Q: What does SCAN give for wurtzite ZnS [P63mc] (-0.5% biaxial strain in the (0001) plane)?
A: The average volume per atom is 19.2 Å³ per atom.
Measurements on unstrained ZnS (P63mc) find a volume of 19.81 Å³/atom (diffraction).

Task: estimate the r²SCAN result for rhombohedral Si2C3 [R3m].
Answer: average volume per atom 9.4 Å³ per atom

Task: estimate the GGA-PBEsol result for VTi2ZrN4 [P2/m] (+2% biaxial strain in the (010) plane).
Answer: average volume per atom 10.1 Å³ per atom

Task: estimate the PBE+U result for Ca2Cr2SiO7 [P-421m].
Answer: average volume per atom 13.5 Å³ per atom

Task: estimate the DFT-LDA result for hexagonal CoCuSn2 [P-6m2] (uniaxially strained by -1% along [11-20]).
Answer: average volume per atom 16.8 Å³ per atom

Q: What does MACE-MPA-0 (machine-learned potential) give for Sr2CuTeO6 [I4/m] (+1.6% biaxial strain in the (001) plane)?
A: The average volume per atom is 13.2 Å³ per atom.
Experiment gives unstrained Sr2CuTeO6 (I4/m) a volume of 12.49 Å³/atom (diffraction).

Q: What does rigid-ion Morse (force field) give for ZrSi3O8 [C2/m]?
A: The average volume per atom is 9.4 Å³ per atom.

Task: estimate the Vashishta (force field) result for 27R-SiC (uniaxially strained by -0.8% along [11-20]).
Answer: average volume per atom 10.3 Å³ per atom
When unstrained SiC (27-layer polytype, R3m) is measured, the volume is 10.34 Å³/atom (diffraction).

Q: What does MACE-MPA-0 (machine-learned potential) give for cubic NiHg [Pm-3m]?
A: The average volume per atom is 15.7 Å³ per atom.
Measurements on NiHg (P4/mmm) find a volume of 13.99 Å³/atom (diffraction).

Task: estimate the MACE-MPA-0 (machine-learned potential) result for tetragonal SrAg2As2 [I4/mmm].
Answer: average volume per atom 22.7 Å³ per atom

Q: What does PET-OMAD-S (machine-learned potential) give for tetragonal Ga5P2As2Sb [I-4m2] ((001)-plane biaxial strain: +3.6%)?
A: The average volume per atom is 23.4 Å³ per atom.

Task: estimate the GGA-PBEsol result for cubic LaH2.
Answer: average volume per atom 14.6 Å³ per atom
Experiment gives it a volume of 15.00 Å³/atom (diffraction).

Task: estimate the PET-MAD-S 1.6 (machine-learned potential) result for tetragonal NiAgCu2 [I-4m2] (uniaxially strained by +2.4% along [110]).
Answer: average volume per atom 12.8 Å³ per atom

Task: estimate the GGA-PBEsol result for rhombohedral LaIr3 [R-3m] (uniaxially strained by +2% along [1-100]).
Answer: average volume per atom 18.2 Å³ per atom

Q: What does MACE-MPA-0 (machine-learned potential) give for C54 TiSi2 [Fddd]?
A: The average volume per atom is 14.0 Å³ per atom.
When it is measured, the volume is 14.14 Å³/atom (diffraction).

Task: estimate the GGA-PBEsol result for tetragonal PbSc2ZrO6 [I-42m].
Answer: average volume per atom 12.4 Å³ per atom

Q: What does r²SCAN+D4 give for spinel ZnIn2O4?
A: The average volume per atom is 12.6 Å³ per atom.

Q: What does GGA-PBEsol give for tetragonal Nb2O5 [I4/mmm]?
A: The average volume per atom is 18.8 Å³ per atom.
As measured, Nb2O5 (C2/c) has a volume of 11.91 Å³/atom (diffraction).

Q: What does WC give for orthorhombic KYHf2S6 [Amm2]?
A: The average volume per atom is 24.1 Å³ per atom.

Task: estimate the GGA-PBEsol result for hexagonal TaW3C2 [P63/mmc] ((10-10)-plane biaxial strain: -2.25%).
Answer: average volume per atom 12.5 Å³ per atom

Q: What does GGA-PBEsol give for rhombohedral Ga2NAs [R3m]?
A: The average volume per atom is 16.7 Å³ per atom.

Task: estimate the GGA-PBEsol result for ZnCdSSe [R3m].
Answer: average volume per atom 23.6 Å³ per atom

Task: estimate the PET-OMAD-S (machine-learned potential) result for orthorhombic HgZn2Se3 [Immm] (at 5 GPa).
Answer: average volume per atom 18.7 Å³ per atom

Task: estimate the GGA-PBEsol result for monoclinic ZrGe3O8 [P2/m].
Answer: average volume per atom 10.3 Å³ per atom